DFT results

Within RPA, on RPBE's structures, the YPt₅As(001) surface (space group No. 123) is found to have a hydrogen adsorption energy in the random phase approximation of -0.36 eV, an E_ads^RPA(CO) of -0.95 eV and a ΔE_H* − ΔE_CO* at the RPA level of 0.59 eV.
Within r²SCAN+rVV10, ScWSi (space group Pnma) is found to have a modulus of elasticity in shear of 103 GPa and a modulus of elasticity of 257 GPa.
Within DFT-HSE06, Ca3Al2O6 (space group R-3m) is found to have an atomic volume of 13.8 A^3/atom. When Ca3Al2O6 (Pm-3m) is measured, the volume is 13.43 Å³/atom (diffraction).
RbCO₂N₅ (space group No. 9) was studied in DFT-HSE06, where its calculated smallest valence-to-conduction band separation at the same k-point equals 4.27 eV and its calculated energy gap including spin-orbit interaction equals 4.27 eV.
Mg₂Zn₁₁ (space group No. 200) was studied in DFT-r2SCAN, where its atomic volume equals 15.2 A^3/atom. Experimentally, Mg2Zn11 (Pm-3) has a volume of 16.04 Å³/atom (diffraction).
Within DFT-r2SCAN, Gd2US5 (space group Pnma) is found to have an enthalpy of formation of -2.16 eV atom⁻¹.
the Ti₁₁B₂₄As(224̄3) surface (space group No. 166) was studied in DFT-r2SCAN, where its γ_surf equals 2.66 J m⁻².
The (110) surface of K2HgSnSe4 (space group I-42m) was studied in HSE06, as a correction to r²SCAN+rVV10 (remark: about 2.2 eV more on a face of like energy), where its HSE06 ionization potential equals 4.06 eV and its E_vac − E_CBM (HSE06, most stable face) equals 1.55 eV.
ScFe₁₀Si₂ (space group No. 71) was studied in the RPA on formation and cohesion (on r²SCAN's orbitals), where its E_f (RPA) equals -0.19 eV atom⁻¹ and its RPA atomization energy per atom equals 4.43 eV atom⁻¹.
Within DFT-r2SCAN, Hf₂Mn₃Ir (space group No. 166) is found to have an enthalpy of formation of -0.49 eV atom⁻¹.
Within r²SCAN+rVV10, the (112) surface plane of scheelite-type strontium molybdate(VI) (space group No. 88) is found to have a γ_surf of 0.75 J m⁻².
the Ca₃Cr₂O₇(100) surface (space group No. 36) was studied in DFT-r2SCAN (remark: on (100), next to Ca and O), where its adsorption energy ΔE_ads of H₂ dissociated into neighboring fragments, calculated with r2SCAN equals 0.14 eV.